crystal & symmetry & case & experiment & method & remark & result \\
\hline
Sn1 Ta1 Ti2 & P4/mmm & - & - & DFT-PBEsol & - & elastic tensor component C$_{13}$ 96.46 GPa; elastic tensor component C$_{33}$ 220.6 GPa; elastic tensor component C$_{44}$ 89.33 GPa; intraband plasma frequency ω$_{p}$ (isotropic average) 3.863 eV; bare in-plane plasma frequency ω$_{p}$,ab 3.931 eV; c-axis Drude plasma frequency 3.723 eV \\
Sn2Bi2Te2S3 & Cm & - & - & HISS & - & calculated band gap 0.8 eV \\
KGeO3 & P4mm & - & - & DFT-PBEsol & doubtful: the cell is unstable against strain in DFT & elastic tensor component C$_{11}$ 153.2 GPa; elastic tensor component C$_{12}$ 95.22 GPa; elastic tensor component C$_{13}$ 38.42 GPa; elastic tensor component C$_{33}$ 80.81 GPa; elastic tensor component C$_{44}$ 28.30 GPa \\
Ni1 Ru1 Sc2 & P4/mmm & - & - & AM05 & without LO-TO splitting & highest phonon wavenumber at q = 0 (without LO–TO splitting) 323 1/cm \\
InTl2 & I4/mmm & - & - & DFT-HSE06 & - & calculated band gap 0.0 eV \\
Pb1 Ti3 & P6$_{3}$/mmc & - & - & MACE-MPA-0 (machine-learned potential) & - & cell volume per atom 19 Å³/atom \\
ordered Al$_{0.5}$Ga$_{0.5}$N & R3m & (0001) in-plane biaxial strain of +1.6% & - & DFT-r2SCAN & - & strain energy E$_{s}$ 8.291 meV per atom; ⟨σ$_{∥}$⟩ (tension positive) 7.413 GPa \\
Al2 O6 Sr3 & I4/mmm & - & - & DFT-PBEsol & - & lowest zone-centre optic mode frequency (negative when imaginary) 99.15 1/cm; mean clamped-ion dielectric constant 3.732; average lattice thermal conductivity at 300 K 8.157 W/m·K; κ$_{L}$ perpendicular to c at 300 K 9.262 W/m·K; κ$_{L}$ along the c axis at 300 K 5.946 W/m·K; direction-averaged lattice contribution to the thermal conductivity at 300 K with every element isotopically pure 8.182 W/m·K \\
Hf1 O3 Zn1 & R3c & under uniaxial strain of +0.75% in the [1-100] direction & - & DFT-PBEsol & - & strain energy E$_{s}$ 0.421 meV per atom; tension-positive uniaxial stress 1.569 GPa \\
Cu2 O1 & Pn-3m & (110) in-plane biaxial strain of +3% & unstrained Cu2 O1 (Pn-3m): highest zone-centre phonon = 79 meV, or 637 cm⁻¹ (Γ4- (Γ15-) mode) & DFT-PBEsol & without LO-TO splitting & highest phonon wavenumber at q = 0 (without LO–TO splitting) 652 1/cm \\
Al1 Cu1 Mo2 & I4/mmm & - & - & DFT-r2SCAN & - & near-Fermi-level density of states (DOS, window half-width ≈ 0.2 eV) 0.494 states/eV per atom; Fermi velocity averaged over the Fermi surface 5.703 10⁵ m/s; intraband plasma frequency ω$_{p}$ (isotropic average) 5.999 eV; bare in-plane plasma frequency ω$_{p}$,ab 6.635 eV; c-axis Drude plasma frequency 4.463 eV; (ρλ)_avg over directions 9.003 10⁻¹⁶ Ω m² \\
wurtz-stannite Ag$_{2}$ZnSiS$_{4}$ & - & - & Ag2ZnSiS4 (Pc): optical gap = 3.28 eV & r²SCAN+D4 & - & calculated band gap 1.8 eV \\
AgHg2BS4 & I-4 & - & - & DFT-HSE06 & - & enthalpy of formation -0.3 eV per atom \\
Au1 Pd7 & Fm-3m & - & - & GFN1-xTB (tight binding) & - & lowest zone-centre optic mode frequency (negative when imaginary) 82.55 1/cm \\
Cl6 Pb1 Rh1 & R-3m & at the lattice parameters of BaRhCl$_{6}$ & - & DFT-PBEsol & - & lowest zone-centre optic mode frequency (negative when imaginary) -47.43 1/cm \\
Cl6 Mg1 Sr1 Tl2 & R-3 & - & - & DFT-PBEsol & - & elastic tensor component C$_{13}$ 17.59 GPa; elastic tensor component C$_{33}$ 28.70 GPa; elastic tensor component C$_{44}$ 10.08 GPa; polycrystalline Poisson's ratio ν (Hill average) 0.348; longitudinal wave velocity of the polycrystalline aggregate 2.913 km s⁻¹; transverse elastic wave velocity in the polycrystal 1.406 km s⁻¹ \\
Mg1 Se7 Y4 & Cm & - & - & DFT-r2SCAN & - & enthalpy of formation -2.1 eV per atom \\
C2 Ge1 Sb1 Ti4 & P-6m2 & - & - & DFT-HSE06 & doubtful: it includes the strain energy of another functional's geometry & enthalpy of formation -0.8 eV per atom \\
CsCo2P2 & I4/mmm & +1.6% uniaxial strain along [001] & - & DFT-PBEsol & - & near-Fermi-level density of states (DOS, window half-width ≈ 0.2 eV) 0.413 states/eV per atom; strain energy E$_{s}$ 1.090 meV per atom; tension-positive uniaxial stress 1.205 GPa \\
Zn2SSe & P-4m2 & at 4.5 GPa & - & DFT-r2SCAN & without LO-TO splitting & highest phonon wavenumber at q = 0 (without LO–TO splitting) 340 1/cm \\
K2 P1 Rb1 & Fm-3m & - & - & PBEsol+D3(BJ)-ATM & - & lowest zone-centre optic mode frequency (negative when imaginary) 84.46 1/cm; mean clamped-ion dielectric constant 6.138; mean long-wavelength refractive index 2.478; birefringence (n$_{e}$ − n$_{o}$) 0.000 \\
yuanjiangite (AuSn) & - & under uniaxial strain of -0.5% in the [0001] direction & unstrained AuSn (P63/mmc): volume = 22.35 Å³/atom (diffraction) & DFT-PBEsol & - & cell volume per atom 22 Å³/atom \\
As2 O6 Sr1 & C2/m & - & - & DFT-PBEsol & - & cell volume per atom 13 Å³/atom \\
BaMnO2 & Cmcm & - & - & DFT-PBEsol & without LO-TO splitting & highest phonon wavenumber at q = 0 (without LO–TO splitting) 557 1/cm \\
Ga1 Sb1 & P4$_{2}$/mnm & - & Ga1 Sb1 (F-43m): density = 5.6 g/cm³ & DFT-HSE06 & - & lattice parameter a 7.505 Å; unit cell dimension c 4.345 Å; crystallographic density D$_{x}$ 5.197 g/cm3; nearest-neighbor distance averaged over all atoms 2.647 Å \\
Nb4Rh4SbAs3 & P-43m & - & - & DFT-r2SCAN & - & cell volume per atom 18 Å³/atom \\
Ag1 Cs1 Li2 S4 Sn2 & Cm & at the lattice parameters of CsKLi$_{2}$Sn$_{2}$S$_{4}$ & - & DFT-PBEsol & - & calculated minimum direct band gap 1.251 eV \\
Ag2 Ru1 Zr1 & I4/mmm & - & - & BEEF-vdW & - & lowest zone-centre optic mode frequency (negative when imaginary) 108.3 1/cm \\
Mg3 S5 Se2 Zn4 & R3m & +3.6% [0001]/[11-20] shear strain & - & sX-LDA & - & calculated band gap 2.6 eV \\
Cd2 Hg1 Se4 Zn1 & Cm & (001) in-plane biaxial strain of +0.8% & - & B3PW91 & - & calculated band gap 1.3 eV \\
HgHfO3 & R-3c & - & - & mBEEF & doubtful: it includes the strain energy of another functional's geometry & enthalpy of formation -2.4 eV per atom \\
Al1 C2 Cs1 O4 S2 & P-1 & - & - & DFT-PBEsol & - & mean clamped-ion dielectric constant 3.294; mean long-wavelength refractive index 1.815 \\